Calculated properties

Compound & Space group & Case & Theory & Remark & Valence band maximum below the vacuum level [eV] & measured \\
\hline
(10-11)-oriented ilmenite-type CaSnO3 surface & - & 18.2 Å thin film & DFT (r2SCAN) & - & 5.22 & CaSnO3 (Pnma): ionisation energy = 8.305 eV (film, 12 nm, in situ UPS) \\
Tl2ZnSiTe4 & I-42m & (100) surface, 8.3 Å film & DFT (r2SCAN) & - & 5.60 & - \\
(010)-oriented BaAuSbTe3 surface & P2_1/m, no. 11 & 8.9 Å thin film & DFT (PBEsol) & - & 4.41 & - \\
SnGeSSe3 & Cm, no. 8 & two-dimensional structure, layer number N = 1 & HSE06+D3(BJ) & doubtful & 6.25 & - \\